Formula; Space group; Theory; Remark; Result; lab value
tetragonal La₂Ni₃MnGa₄; #115; DFT (PBEsol); -; "polycrystalline transverse sound velocity 1.900 km s⁻¹; elastic-constant Debye temperature TD 247.3 K"; -
orthorhombic LiGaSe₂; #49; r2SCAN+D3(BJ); -; theoretical E_gap 1.95 eV; LiGaSe2 (Pna21): band gap 3.66 eV (at 80 K, from the optical absorption edge, on a single crystal)
trigonal SiSe₂; #164; r2SCAN+rVV10; doubtful: it includes the strain energy of another functional's geometry; relative total energy (P21/c phase taken as zero) 109.1 meV/atom; -
rhombohedral Al₈As₇Sb; #146; DFT-LDA; -; V/N 21.2 A^3/atom; -